DFT results

When CsKFe4O7 (P63mc, no. 186) is calculated with HSE06, the calculated least direct gap is 3.70 eV and the density is 4.15 g/cm³.
We ran r²SCAN on Ba2NbO3(BO3) (R3m, no. 160) and found that its calculated least direct gap is 4.37 eV.
When RbAu3Se2 (P-3m1, no. 164) is calculated with PBE, the calculated least direct gap is 2.03 eV.
When cubic perovskite CsCaH3 is calculated with r²SCAN, the calculated least direct gap is 3.64 eV.
We ran HSE06 on NaLu2AuTe4 (R3m, no. 160) and found that its calculated least direct gap is 1.96 eV.
When Mg(BF4)I (C2/c, no. 15) is calculated with HSE06, the calculated least direct gap is 5.14 eV.
We ran r2SCANh on NaLiZnS2 (P3m1) and found that its calculated least direct gap is 3.12 eV, its density is 2.91 g/cm³ and its energy above competing phases is -14 meV/atom. As measured, NaLiZnS2 (P-3m1) has a density of 2.885 g/cm³ (calculated from X-ray cell). As measured, NaLiZnS2 (alloy, P-3m1) has a band gap of 3.41 eV (UV-Vis transmission).
When LiCoAsO4 (I-42d) is calculated with HSE06, the calculated least direct gap is 4.12 eV and the density is 4.88 g/cm³.
When BaCaTi2O6 (R3m, no. 160) is calculated with HSE06, the calculated least direct gap is 3.86 eV.
We ran HSE06 on KAlO2 (Ima2, no. 46) and found that its calculated least direct gap is 5.47 eV, its density is 2.80 g/cm³ and its energy above competing phases is 11 meV/atom.
When LiMoAs2O7 (C2, no. 5) is calculated with r²SCAN, the calculated least direct gap is 1.55 eV.
When CeOBr2 (P63/mmc, no. 194) is calculated with HSE06, the calculated least direct gap is 2.05 eV.